Relaxed structures from a DFT study of Cu on Hf's site in HfZrO4 (Cmmm)

They can include metastable forms and reference structures, such as a clean host or a free molecule. Learned potentials proposed many of the starting structures, and made any amorphous part.

A periodic cell (CuHf23O96Zr24, charge +2, atomic moments summing to 1 μB), relaxed in r2SCAN with forces of up to 0.43 eV/Å left:
144
Lattice="-13.71 0 0 -6.855 -6.8707 9.7154 -6.855 6.8707 9.7154" pbc="T T T"
O -9.015 0 0.017
Hf -6.833 0.002 0.014
Zr -3.407 -0.014 1.624
Zr -10.158 -0.002 1.761
O -4.733 -0.006 3.245
O -15.731 0.062 3.217
Hf -13.673 -0.175 3.316
O -11.607 -0.014 3.28
O -8.905 0.005 3.293
Hf -6.787 0.003 3.257
O -13.686 1.275 4.845
Zr -13.706 3.385 4.849
O -17.117 -2.107 4.862
O -10.276 -2.105 4.869
O -13.699 -1.359 4.898
O -6.832 -1.324 4.86
Zr -17.097 0.01 4.871
Zr -10.287 0.006 4.933
O -6.829 1.323 4.87
O -17.131 2.12 4.877
O -10.271 2.113 4.867
Zr -6.842 3.443 4.872
O -15.055 -3.457 6.487
Hf -17.139 -3.425 6.474
O -12.358 -3.449 6.489
Hf -10.275 -3.431 6.487
O -8.195 -3.43 6.483
O -5.508 -3.447 6.494
O -15.77 0.004 6.487
Hf -13.702 0.014 6.527
O -11.622 -0.004 6.51
O -8.919 0 6.5
Hf -6.832 -0.021 6.477
O -4.746 -0.002 6.471
O -15.05 3.434 6.47
O -12.366 3.423 6.471
Hf -10.277 3.438 6.489
Hf -17.136 3.451 6.477
O -8.192 3.465 6.489
O -5.503 3.483 6.497
O -13.737 -5.577 8.088
O -6.894 -5.558 8.103
O -17.146 -4.782 8.114
O -10.267 -4.765 8.096
Zr -6.859 -3.461 8.106
Zr -13.702 -3.442 8.103
O -17.117 -2.113 8.097
O -10.263 -2.118 8.112
O -13.705 -1.331 8.111
O -6.848 -1.316 8.118
Zr -17.125 0.009 8.103
Zr -10.263 -0.003 8.124
O -13.706 1.318 8.116
O -6.831 1.342 8.077
O -17.128 2.132 8.093
O -10.28 2.111 8.099
Zr -13.706 3.424 8.102
Zr -6.854 3.452 8.116
O -17.157 4.809 8.125
O -10.284 4.758 8.101
O -13.735 5.544 8.108
O -6.822 5.585 8.177
Cu -7.052 6.788 9.648
O -12.355 -3.453 9.721
O -19.201 -3.388 9.716
Hf -17.118 -3.418 9.715
O -15.045 -3.44 9.726
Hf -10.278 -3.45 9.721
O -18.472 0.018 9.716
O -15.783 0.002 9.722
Hf -13.703 -0.012 9.744
O -11.618 -0.006 9.725
O -8.911 0.011 9.721
Hf -6.833 0.074 9.686
O -19.218 3.425 9.726
Hf -17.137 3.436 9.719
O -15.057 3.443 9.719
O -12.366 3.44 9.719
Hf -10.286 3.432 9.72
O -8.203 3.42 9.711
O -8.911 6.861 9.718
O -8.181 -3.474 9.757
O -19.05 -6.265 10.333
O -20.111 -5.694 11.059
O -13.717 -5.557 11.342
O -17.103 -4.769 11.338
O -10.29 -4.773 11.334
Zr -13.691 -3.433 11.345
Zr -20.53 -3.249 11.308
O -17.139 -2.111 11.343
O -10.254 -2.12 11.34
O -20.545 -1.276 11.331
Zr -17.131 0.013 11.332
Zr -10.257 -0.001 11.315
O -20.559 1.337 11.345
O -13.709 1.32 11.347
O -17.13 2.13 11.344
O -10.276 2.11 11.34
Zr -13.709 3.428 11.341
Zr -20.578 3.464 11.331
O -17.175 4.795 11.322
O -10.274 4.754 11.346
O -20.634 5.548 11.329
O -13.721 5.557 11.343
O -13.703 -1.329 11.351
O -21.876 -3.522 12.898
O -19.211 -3.499 12.916
Hf -10.27 -3.453 12.948
O -11.626 -0.001 12.925
Hf -17.119 -3.426 12.969
O -15.046 -3.435 12.963
O -12.348 -3.446 12.961
O -22.635 0.005 12.958
Hf -20.55 0.044 12.972
O -18.471 0.008 12.957
O -15.78 -0.001 12.953
Hf -13.713 -0.002 12.973
O -21.907 3.427 12.978
Hf -17.142 3.44 12.969
O -15.06 3.447 12.96
O -12.363 3.437 12.96
Hf -10.283 3.428 12.957
O -19.226 3.467 12.962
O -20.534 -1.35 14.546
Zr -10.331 -0.002 14.505
O -23.969 -2.11 14.559
O -17.146 -2.111 14.571
O -13.676 -1.318 14.589
Zr -17.102 0.004 14.562
O -20.528 1.301 14.597
O -13.684 1.319 14.595
O -17.136 2.117 14.572
O -10.287 2.106 14.582
Zr -20.562 3.379 14.592
Zr -13.708 3.43 14.578
O -22.585 -0.011 16.111
Hf -20.47 -0.054 16.191
O -18.445 -0.01 16.196
O -15.761 -0.02 16.186
Hf -13.674 0.015 16.232
O -11.576 -0.001 16.223
Zr -23.772 0.017 17.649
Zr -17.088 -0.002 17.8
O -18.468 -0.002 19.426

A periodic cell (CuHf11O48Zr12, charge +3), relaxed in HSE06 with forces of up to 0.23 eV/Å left:
72
Lattice="6.855 -6.8707 0 -6.855 -6.8707 0 0 0 -9.7154" pbc="T T T"
O -1.344 -10.352 -9.673
O -2.158 -6.871 -9.71
O 4.758 -6.826 -9.712
O -5.355 -6.067 -8.957
O -0.134 -1.225 -8.317
O 0.555 -12.46 -8.185
Zr -0.036 -3.404 -8.153
Zr -0.001 -10.123 -8.107
O 3.403 -8.971 -8.106
O -3.457 -8.937 -8.139
O -0.016 -8.143 -8.092
Zr 3.41 -6.872 -8.085
O -0.032 -5.524 -8.111
O -3.367 -4.768 -8.089
O 3.384 -4.763 -8.091
Zr -3.284 -6.866 -7.979
O -1.334 -10.37 -6.529
O 1.318 -10.329 -6.507
Hf 3.418 -10.29 -6.478
O -4.75 -6.962 -6.47
O 2.12 -6.872 -6.474
Hf 0.061 -6.802 -6.457
O 4.816 -6.849 -6.512
O -1.332 -3.358 -6.488
Hf 3.401 -3.427 -6.49
O 1.295 -3.325 -6.521
Hf 0.017 -0.214 -6.451
O -2.069 -6.862 -6.436
O 0.034 -12.483 -4.948
Zr -0.015 -10.348 -4.881
O -3.401 -8.974 -4.858
O 0.027 -8.237 -4.904
Zr -3.499 -6.873 -4.869
Zr 3.495 -6.871 -4.87
O -3.43 -4.778 -4.872
O 3.382 -4.762 -4.874
Zr -0.021 -3.471 -4.866
O 3.399 -8.977 -4.846
O 0.043 -5.557 -4.833
O 0.014 -1.342 -4.808
Hf 0.026 -13.644 -3.268
Hf 0.089 -6.988 -3.274
O -2.036 -6.894 -3.306
O 2.131 -6.894 -3.257
Hf 3.413 -3.436 -3.251
O -1.339 -10.383 -3.245
O 1.289 -10.434 -3.216
Hf 3.4 -10.32 -3.242
O -4.734 -6.859 -3.19
O 4.805 -6.9 -3.24
O -1.348 -3.453 -3.241
O 1.313 -3.405 -3.232
Zr -3.199 -6.877 -1.767
O -0.02 -5.615 -1.661
Zr -0.047 -10.352 -1.589
O 3.418 -8.984 -1.633
O -3.454 -8.94 -1.6
O -0.05 -8.25 -1.612
Zr 3.427 -6.87 -1.649
O -3.458 -4.815 -1.598
O 3.406 -4.766 -1.637
Zr -0.018 -3.587 -1.645
O 0.237 -1.347 -1.591
O -0.151 -12.593 -1.478
Cu 6.554 -6.999 -0.132
O -1.347 -3.427 -0.061
O 1.309 -10.265 -0.01
Hf 3.407 -10.3 -0.009
Hf 0.021 -6.852 -0.011
O 2.095 -6.871 -0.017
O 1.308 -3.483 -0.02
Hf 3.4 -3.459 -0.005

A periodic cell (CuHf11O48Zr12, charge +2, net moment 3 μB), relaxed in HSE06 with forces of up to 0.27 eV/Å left:
72
Lattice="6.855 -6.8707 0 -6.855 -6.8707 0 0 0 -9.7154" pbc="T T T"
O -1.339 -10.34 -9.674
O 1.321 -10.276 -9.713
O -2.163 -6.856 -9.707
O -5.336 -6.275 -9.068
O 0.529 -12.612 -8.42
O -0.098 -1.305 -8.176
Zr 0.006 -10.081 -8.117
O 3.406 -8.973 -8.094
O -3.459 -8.933 -8.128
O -0.035 -8.134 -8.102
Zr 3.43 -6.871 -8.109
O -0.033 -5.53 -8.094
O -3.394 -4.773 -8.097
O 3.404 -4.763 -8.098
Zr -0.025 -3.389 -8.12
Zr -3.258 -6.857 -7.964
O -1.331 -10.372 -6.539
O 1.316 -10.352 -6.523
Hf 3.421 -10.298 -6.477
O -4.756 -6.91 -6.484
O 2.126 -6.867 -6.481
O 4.817 -6.826 -6.515
O -1.341 -3.421 -6.466
O 1.312 -3.394 -6.49
Hf 3.404 -3.435 -6.488
O -2.064 -6.853 -6.416
Hf 0.072 -6.809 -6.448
Hf 0.015 -0.207 -6.404
O 0.035 -12.476 -4.897
Zr -0.018 -10.368 -4.882
O -3.422 -8.968 -4.869
O 3.414 -8.974 -4.861
O 0.032 -8.236 -4.904
Zr -3.521 -6.869 -4.867
Zr 3.491 -6.863 -4.871
O -3.456 -4.771 -4.859
O 3.414 -4.756 -4.868
O 0.041 -5.567 -4.829
Zr -0.017 -3.497 -4.845
O 0.019 -1.368 -4.823
O -1.341 -10.324 -3.252
Hf 0.09 -6.983 -3.258
O -2.046 -6.889 -3.317
O 2.129 -6.893 -3.264
Hf 0.018 -13.709 -3.172
O 1.299 -10.353 -3.233
Hf 3.402 -10.302 -3.238
O -4.725 -6.869 -3.185
O 4.787 -6.878 -3.248
O -1.355 -3.451 -3.242
O 1.323 -3.418 -3.234
Hf 3.41 -3.428 -3.248
Zr -3.194 -6.867 -1.766
O -0.03 -5.57 -1.67
O -0.081 -12.47 -1.569
Zr -0.031 -10.368 -1.601
O 3.419 -8.98 -1.627
O -3.454 -8.933 -1.594
O -0.049 -8.213 -1.595
Zr 3.441 -6.866 -1.644
O -3.472 -4.806 -1.599
O 3.429 -4.755 -1.634
Zr -0.013 -3.453 -1.627
O 0.014 -1.34 -1.594
Cu 6.577 -7.031 -0.144
Hf 3.427 -10.294 -0.004
O 2.086 -6.854 -0.015
O 4.738 -6.878 -0.011
Hf 0.027 -6.784 -0.033
O -1.349 -3.461 -0.024
O 1.319 -3.474 -0.008
Hf 3.408 -3.45 -0.002

A periodic cell (CuHf11O48Zr12, net moment 1 μB), relaxed in HSE06 with forces of up to 0.15 eV/Å left:
72
Lattice="6.855 -6.8707 0 -6.855 -6.8707 0 0 0 -9.7154" pbc="T T T"
O -4.836 -6.872 -9.704
O -0.006 -12.428 -8.152
O -0.006 -1.317 -8.151
Zr 0.006 -10.333 -8.106
O -3.432 -8.98 -8.098
O 3.434 -8.977 -8.1
O -0.002 -8.208 -8.1
Zr -3.473 -6.872 -8.11
Zr 3.488 -6.872 -8.118
O -0.002 -5.535 -8.101
O -3.433 -4.765 -8.098
O 3.434 -4.767 -8.1
Zr 0.006 -3.409 -8.106
O -1.333 -10.326 -6.484
O 1.336 -10.322 -6.482
Hf -6.85 -6.874 -6.518
O -4.769 -6.872 -6.472
O -2.1 -6.872 -6.485
Hf 0.004 -6.871 -6.485
O 2.104 -6.872 -6.491
O 4.775 -6.872 -6.475
Hf -3.425 -3.435 -6.478
O -1.333 -3.418 -6.484
O 1.336 -3.422 -6.482
Hf 3.429 -3.439 -6.479
O 0.001 -12.414 -4.858
Zr 0.001 -10.324 -4.858
O -3.415 -8.978 -4.86
O 3.417 -8.978 -4.857
O 0.001 -8.207 -4.858
Zr -3.397 -6.872 -4.854
Zr 3.398 -6.872 -4.861
O 0.001 -5.537 -4.857
O -3.415 -4.766 -4.859
O 3.417 -4.766 -4.857
Zr 0.001 -3.42 -4.858
O 0 -1.33 -4.858
O -1.335 -10.321 -3.234
O 1.335 -10.325 -3.233
O -4.773 -6.872 -3.242
O -2.103 -6.872 -3.225
Hf -0.002 -6.873 -3.23
O 2.101 -6.872 -3.231
O 4.769 -6.872 -3.245
Hf 6.851 -6.871 -3.194
Hf -3.428 -3.438 -3.237
O -1.335 -3.423 -3.234
O 1.335 -3.419 -3.233
Hf 3.427 -3.435 -3.238
O 0.006 -12.427 -1.566
Zr -0.004 -10.338 -1.61
O -3.432 -8.977 -1.616
O 3.435 -8.98 -1.618
O 0.004 -8.21 -1.615
Zr -3.489 -6.872 -1.599
Zr 3.476 -6.872 -1.607
O 0.004 -5.535 -1.615
O -3.433 -4.767 -1.616
O 3.434 -4.764 -1.618
Zr -0.004 -3.408 -1.61
O 0.007 -1.317 -1.566
O -1.339 -10.297 0
O 1.341 -10.297 0.001
O -2.121 -6.872 -0.002
Hf 0.001 -6.872 -0.001
O 2.123 -6.872 0
O 4.836 -6.872 -0.011
Hf -3.426 -3.437 0
O -1.339 -3.448 0
O 1.341 -3.447 0
Hf 3.428 -3.437 0
Cu 0 -0.002 -0.003

A periodic cell (CuHf11O48Zr12, charge -1, net moment 2 μB), relaxed in HSE06 with forces of up to 0.11 eV/Å left:
72
Lattice="6.855 -6.8707 0 -6.855 -6.8707 0 0 0 -9.7154" pbc="T T T"
O 0 -12.417 -8.118
Zr 0 -10.348 -8.107
O -3.435 -8.981 -8.095
O 3.438 -8.981 -8.096
O 0 -8.206 -8.1
Zr -3.489 -6.872 -8.118
Zr 3.492 -6.872 -8.118
O 0.001 -5.537 -8.099
O -3.436 -4.763 -8.095
O 3.438 -4.763 -8.095
Zr 0.001 -3.393 -8.109
O 0 -1.324 -8.123
O -1.335 -10.315 -6.479
O 1.337 -10.314 -6.479
O -4.761 -6.874 -6.466
O -2.1 -6.872 -6.492
Hf 0.001 -6.872 -6.49
O 2.103 -6.872 -6.492
O 4.763 -6.874 -6.465
Hf -3.426 -3.436 -6.479
O -1.334 -3.427 -6.479
O 1.336 -3.428 -6.479
Hf 3.428 -3.436 -6.479
Hf 0.001 -0.002 -6.525
O 0.001 -12.414 -4.859
Zr 0.001 -10.326 -4.859
O -3.419 -8.979 -4.858
O 3.421 -8.979 -4.857
O 0.001 -8.203 -4.857
Zr -3.4 -6.872 -4.859
Zr 3.402 -6.872 -4.858
O 0.001 -5.541 -4.859
O -3.419 -4.765 -4.859
O 3.421 -4.765 -4.859
Zr 0.001 -3.418 -4.857
O 0.001 -1.33 -4.857
O -4.761 -6.87 -3.251
O 4.763 -6.87 -3.25
O -1.334 -10.316 -3.237
O 1.335 -10.317 -3.238
O -2.101 -6.872 -3.224
Hf 0.001 -6.872 -3.226
O 2.102 -6.872 -3.224
Hf -3.427 -3.437 -3.237
O -1.335 -3.43 -3.237
O 1.336 -3.429 -3.237
Hf 3.428 -3.437 -3.237
Hf 0.001 -0.001 -3.191
O 0.002 -12.42 -1.594
Zr 0.001 -10.351 -1.607
O -3.436 -8.981 -1.621
O 3.437 -8.981 -1.621
O 0.001 -8.207 -1.617
Zr -3.491 -6.872 -1.598
Zr 3.491 -6.872 -1.598
O 0.001 -5.538 -1.616
O -3.436 -4.763 -1.62
O 3.437 -4.763 -1.621
Zr 0.001 -3.395 -1.609
O 0.002 -1.327 -1.598
O -1.338 -10.294 0
O 1.34 -10.294 0.001
O -4.814 -6.872 0.001
O -2.118 -6.872 0
Hf 0.001 -6.872 0
O 2.12 -6.872 0
O 4.815 -6.872 -0.001
O -1.338 -3.451 -0.001
O 1.34 -3.451 0
Hf -3.427 -3.437 0
Hf 3.428 -3.437 0
Cu 0.001 -0.002 0

A periodic cell (CuHf11O48Zr12, charge -2, net moment 1 μB), relaxed in HSE06 with forces of up to 0.14 eV/Å left:
72
Lattice="6.855 -6.8707 0 -6.855 -6.8707 0 0 0 -9.7154" pbc="T T T"
O -1.334 -10.296 -9.711
O 1.347 -10.295 -9.71
Cu -6.844 -6.877 -9.714
Zr 0.006 -10.334 -8.085
O -3.432 -8.981 -8.103
O 3.446 -8.981 -8.103
O 0.006 -8.181 -8.095
Zr -3.493 -6.87 -8.126
Zr 3.509 -6.87 -8.127
O 0.006 -5.524 -8.104
O -3.439 -4.759 -8.089
O 3.452 -4.759 -8.089
Zr 0.007 -3.353 -8.114
O 0.007 -1.314 -8.12
O 0.006 -12.291 -7.894
Hf -3.419 -10.294 -6.479
Hf 3.43 -10.295 -6.478
O -1.346 -10.236 -6.452
O 1.359 -10.235 -6.452
Hf -6.847 -6.873 -6.526
O -4.745 -6.898 -6.463
O -2.094 -6.871 -6.491
Hf 0.007 -6.858 -6.493
O 2.106 -6.871 -6.49
O 4.759 -6.898 -6.463
O -1.331 -3.432 -6.484
O 1.344 -3.433 -6.484
O 0.007 -12.403 -4.866
Zr 0.006 -10.33 -4.859
O 0.006 -8.2 -4.856
Zr -3.392 -6.875 -4.859
Zr 3.404 -6.875 -4.859
O 0.006 -5.549 -4.861
O -3.433 -4.768 -4.874
O 3.446 -4.768 -4.874
Zr 0.007 -3.418 -4.86
O 0.006 -1.346 -4.852
O -3.433 -8.982 -4.844
O 3.446 -8.982 -4.844
O -4.745 -6.85 -3.255
O 4.758 -6.85 -3.254
O -1.345 -3.514 -3.265
O 1.358 -3.514 -3.266
O -1.331 -10.317 -3.234
O 1.344 -10.316 -3.235
O -2.094 -6.878 -3.227
Hf 0.006 -6.891 -3.224
O 2.107 -6.878 -3.228
Hf -3.418 -3.455 -3.24
Hf 3.431 -3.454 -3.24
Hf 0.006 -0.006 -3.192
O 0.008 -1.458 -1.825
O 0.008 -12.434 -1.599
Zr 0.007 -10.397 -1.603
O -3.439 -8.991 -1.629
O 3.452 -8.991 -1.629
O 0.007 -8.225 -1.615
Zr -3.495 -6.88 -1.591
Zr 3.507 -6.88 -1.59
O 0.007 -5.568 -1.623
O -3.434 -4.768 -1.614
O 3.446 -4.768 -1.614
Zr 0.007 -3.415 -1.631
Hf -3.421 -10.309 -0.001
O -4.776 -6.875 0
O -2.105 -6.875 -0.001
Hf 0.007 -6.875 -0.002
O 2.117 -6.875 -0.001
O 4.789 -6.875 -0.002
O -1.334 -3.454 -0.007
O 1.347 -3.454 -0.007
Hf -3.421 -3.439 -0.001

A periodic cell (CuHf11O48Zr12, charge +1, net moment 2 μB), relaxed in HSE06 with forces of up to 0.21 eV/Å left:
72
Lattice="6.855 -6.8707 0 -6.855 -6.8707 0 0 0 -9.7154" pbc="T T T"
O -1.351 -10.293 -9.714
O -0.027 -12.494 -8.23
O -0.026 -1.266 -8.231
Zr -0.01 -10.314 -8.121
O -3.45 -8.961 -8.119
O 3.421 -8.993 -8.087
O 0.006 -8.218 -8.094
Zr 3.485 -6.88 -8.098
O 0.005 -5.543 -8.094
O -3.45 -4.799 -8.119
O 3.422 -4.768 -8.087
Zr -0.01 -3.446 -8.121
Zr -3.29 -6.88 -8.027
O 1.316 -10.376 -6.494
O -1.339 -10.347 -6.49
Hf 3.413 -10.319 -6.479
Hf -6.832 -6.88 -6.525
O -4.737 -6.88 -6.502
Hf 0.067 -6.88 -6.465
O 2.13 -6.88 -6.481
O 4.795 -6.881 -6.468
O -1.339 -3.413 -6.49
O 1.316 -3.385 -6.494
Hf 3.413 -3.441 -6.48
O -2.061 -6.881 -6.45
O 0.023 -12.438 -4.856
Zr -0.01 -10.346 -4.856
O -3.416 -8.98 -4.857
O 3.4 -8.998 -4.857
O 0.035 -8.215 -4.858
Zr -3.469 -6.88 -4.857
Zr 3.455 -6.88 -4.855
O 0.035 -5.545 -4.859
O -3.416 -4.781 -4.857
O 3.4 -4.763 -4.857
Zr -0.01 -3.414 -4.856
O 0.023 -1.322 -4.856
O -2.063 -6.881 -3.268
O 1.316 -10.376 -3.22
O -1.341 -10.345 -3.226
Hf 3.412 -10.32 -3.234
Hf -6.83 -6.881 -3.189
O -4.735 -6.88 -3.216
Hf 0.067 -6.88 -3.244
O 2.129 -6.88 -3.233
O 4.797 -6.88 -3.246
O -1.341 -3.415 -3.226
O 1.316 -3.384 -3.22
Hf 3.412 -3.441 -3.233
Zr -3.292 -6.88 -1.686
Zr -0.011 -10.332 -1.594
O -3.449 -8.96 -1.596
O 3.424 -8.993 -1.628
O 0.003 -8.216 -1.62
Zr 3.489 -6.88 -1.617
O 0.003 -5.545 -1.619
O -3.448 -4.801 -1.596
O 3.425 -4.768 -1.628
Zr -0.011 -3.429 -1.594
O -0.02 -12.486 -1.489
O -0.019 -1.275 -1.489
O 1.328 -10.297 0
Hf 3.417 -10.297 -0.001
O -4.851 -6.88 -0.005
O -2.078 -6.88 0.001
Hf 0.053 -6.88 -0.005
O 2.134 -6.88 -0.001
O 4.785 -6.881 0.001
Cu 6.757 -6.88 0.001
O -1.35 -3.467 0.001
O 1.328 -3.464 0
Hf 3.417 -3.464 -0.001

A periodic cell (CuHf11O48Zr12, charge +3), relaxed in DD-RSH-CAM with forces of up to 0.22 eV/Å left:
72
Lattice="6.855 -6.8707 0 -6.855 -6.8707 0 0 0 -9.7154" pbc="T T T"
O -1.346 -10.376 -9.667
O -2.201 -6.837 -9.694
O 4.708 -6.736 -9.678
O -4.945 -5.671 -8.673
O -0.087 -1.212 -8.376
O -3.834 -4.913 -8.172
Zr -0.038 -3.401 -8.165
Zr 0 -10.132 -8.099
O -3.426 -9.032 -8.129
O 3.43 -9.029 -8.118
O -0.066 -8.143 -8.104
Zr 3.433 -6.878 -8.099
O -0.018 -5.532 -8.102
O 3.36 -4.792 -8.081
O 0.726 -12.311 -8.033
Zr -3.219 -7.087 -7.956
O -1.334 -10.404 -6.532
O 1.311 -10.177 -6.455
O -4.703 -7.051 -6.489
O 2.143 -6.905 -6.457
O 4.82 -6.861 -6.522
Hf 0.097 -6.836 -6.451
Hf 3.387 -3.499 -6.465
O -1.388 -3.447 -6.539
O 1.284 -3.372 -6.524
Hf 0.044 -0.142 -6.498
Hf 3.365 -10.181 -6.395
O -2.055 -6.857 -6.436
O 0.064 -12.489 -4.926
Zr -0.034 -10.368 -4.859
O -3.403 -8.987 -4.876
O 0.005 -8.227 -4.876
Zr -3.496 -6.878 -4.869
Zr 3.518 -6.841 -4.856
O 0.036 -5.562 -4.854
O -3.471 -4.766 -4.906
O 3.411 -4.769 -4.852
Zr -0.048 -3.483 -4.886
O 0.01 -1.355 -4.893
O 3.427 -8.974 -4.835
Hf 0.095 -6.956 -3.263
O -2.049 -6.875 -3.304
O 2.146 -6.886 -3.257
Hf -3.462 -3.499 -3.253
O -1.359 -3.457 -3.254
O 1.303 -3.442 -3.28
O -1.352 -10.363 -3.233
O 1.284 -10.402 -3.206
Hf -3.459 -10.265 -3.249
Hf -6.811 -6.905 -3.224
O -4.7 -6.859 -3.211
O 4.8 -6.903 -3.237
Zr -3.202 -6.884 -1.771
O 3.429 -8.972 -1.671
O -0.019 -5.585 -1.655
O 3.398 -4.76 -1.662
Zr 0.006 -3.474 -1.654
Zr -0.065 -10.353 -1.59
O -3.444 -8.95 -1.583
O -0.081 -8.232 -1.613
Zr 3.446 -6.825 -1.641
O -3.473 -4.797 -1.603
O 0.195 -1.377 -1.621
O -0.133 -12.635 -1.493
Cu 6.492 -7.093 -0.256
Hf 3.393 -10.194 -0.106
O 1.302 -10.209 -0.033
O 2.089 -6.902 -0.021
Hf 0.035 -6.814 -0.023
O -1.385 -3.48 -0.034
O 1.311 -3.506 -0.019
Hf 3.401 -3.529 -0.019

A periodic cell (CuHf11O48Zr12, charge +3, net moment 2 μB), relaxed in DD-RSH-CAM with forces of up to 0.16 eV/Å left:
72
Lattice="6.855 -6.8707 0 -6.855 -6.8707 0 0 0 -9.7154" pbc="T T T"
O -1.343 -10.376 -9.674
O -2.202 -6.845 -9.687
O -4.959 -5.692 -8.704
O -0.017 -1.225 -8.277
O -3.853 -4.927 -8.204
O 0.702 -12.323 -8.072
Zr 0.002 -10.125 -8.104
O -3.434 -9.035 -8.123
O 3.429 -9.041 -8.114
O -0.073 -8.136 -8.102
Zr 3.438 -6.898 -8.113
O -0.007 -5.527 -8.108
O 3.39 -4.812 -8.107
Zr -0.026 -3.385 -8.141
Zr -3.218 -7.089 -7.946
O -1.336 -10.403 -6.538
O 1.313 -10.187 -6.464
O -4.697 -7.033 -6.479
O 2.151 -6.906 -6.478
O 4.823 -6.856 -6.535
Hf 0.098 -6.816 -6.455
Hf 3.394 -3.515 -6.472
O -1.383 -3.445 -6.523
O 1.296 -3.4 -6.507
Hf 0.056 -0.145 -6.469
Hf 3.368 -10.187 -6.392
O -2.054 -6.853 -6.429
O 0.061 -12.467 -4.912
Zr -0.038 -10.346 -4.867
O -3.401 -8.999 -4.882
O -0.001 -8.217 -4.886
Zr -3.497 -6.887 -4.861
Zr 3.52 -6.844 -4.869
O 0.047 -5.555 -4.85
O -3.48 -4.775 -4.909
O 3.403 -4.773 -4.852
Zr -0.042 -3.472 -4.872
O 0.019 -1.344 -4.864
O 3.438 -8.978 -4.839
Hf 0.092 -6.958 -3.265
O -2.048 -6.874 -3.307
O 2.139 -6.897 -3.283
Hf -3.469 -3.508 -3.255
O -1.367 -3.481 -3.259
Hf 0.037 -13.695 -3.211
O -1.354 -10.351 -3.235
O 1.288 -10.377 -3.231
Hf -3.458 -10.271 -3.246
O -4.701 -6.884 -3.197
O 4.797 -6.853 -3.245
O 1.297 -3.416 -3.248
Zr -3.194 -6.878 -1.767
O 3.413 -8.982 -1.688
Zr 3.425 -6.844 -1.67
O -0.035 -5.582 -1.653
O 3.405 -4.768 -1.652
Zr -0.043 -10.374 -1.598
O -3.448 -8.947 -1.582
O -0.069 -8.22 -1.615
O -3.469 -4.797 -1.604
Zr -0.03 -3.497 -1.646
O -0.017 -1.359 -1.615
O -0.009 -12.548 -1.5
Cu 6.517 -7.082 -0.198
Hf 3.391 -10.191 -0.111
O 1.307 -10.188 -0.025
O 2.093 -6.895 -0.026
O 4.719 -6.908 -0.029
Hf 0.036 -6.824 -0.023
O -1.388 -3.481 -0.01
O 1.304 -3.478 -0.027
Hf 3.401 -3.521 -0.024

A periodic cell (CuHf11O48Zr12, charge +1), relaxed in DD-RSH-CAM with forces of up to 0.21 eV/Å left:
72
Lattice="6.855 -6.8707 0 -6.855 -6.8707 0 0 0 -9.7154" pbc="T T T"
O 1.335 -10.284 -9.714
O -4.908 -6.88 -9.714
O 1.335 -3.474 -9.713
O 0.005 -12.506 -8.243
O 0.004 -1.257 -8.239
Zr 0.005 -10.301 -8.122
O -3.429 -8.984 -8.096
O 3.443 -8.983 -8.097
O 0.003 -8.21 -8.099
Zr -3.461 -6.88 -8.082
Zr 3.474 -6.88 -8.085
O 0.003 -5.551 -8.099
O -3.43 -4.777 -8.097
O 3.442 -4.777 -8.097
Zr 0.005 -3.457 -8.122
O -1.313 -10.361 -6.492
O 1.324 -10.359 -6.494
O -4.767 -6.88 -6.472
O -2.108 -6.88 -6.496
Hf 0.007 -6.88 -6.472
O 2.119 -6.881 -6.496
O 4.778 -6.88 -6.472
Hf -3.421 -3.445 -6.483
O -1.313 -3.401 -6.492
O 1.324 -3.403 -6.494
Hf 3.434 -3.445 -6.482
Hf 0.006 -0.01 -6.507
O 0.005 -12.451 -4.857
Zr 0.005 -10.341 -4.857
O -3.397 -8.988 -4.858
O 3.408 -8.988 -4.857
O 0.005 -8.213 -4.858
Zr -3.419 -6.88 -4.856
Zr 3.43 -6.88 -4.859
O 0.005 -5.548 -4.858
O -3.397 -4.772 -4.858
O 3.407 -4.773 -4.857
Zr 0.005 -3.422 -4.858
O 0.005 -1.31 -4.858
O -1.313 -10.359 -3.221
O 1.324 -10.36 -3.223
O -4.767 -6.881 -3.244
O -2.109 -6.88 -3.218
Hf 0.004 -6.881 -3.244
O 2.119 -6.88 -3.22
O 4.778 -6.88 -3.242
Hf -3.423 -3.445 -3.232
O -1.313 -3.402 -3.221
O 1.323 -3.401 -3.223
Hf 3.431 -3.445 -3.233
Hf 0.004 -0.011 -3.208
Zr 0.006 -10.3 -1.594
O -3.432 -8.983 -1.618
O 3.44 -8.984 -1.618
O 0.007 -8.209 -1.616
Zr -3.464 -6.88 -1.632
Zr 3.472 -6.88 -1.631
O 0.007 -5.551 -1.616
O -3.432 -4.777 -1.618
O 3.439 -4.776 -1.619
Zr 0.006 -3.457 -1.592
O 0.008 -12.505 -1.474
O 0.007 -1.256 -1.475
O -1.324 -10.286 -0.002
O -2.146 -6.88 0
Hf 0.005 -6.878 0.001
O 2.155 -6.88 0
O 4.914 -6.879 -0.001
O -1.325 -3.475 -0.002
Hf -3.422 -3.445 0.001
Hf 3.433 -3.445 0.001
Cu 0.005 -0.009 0
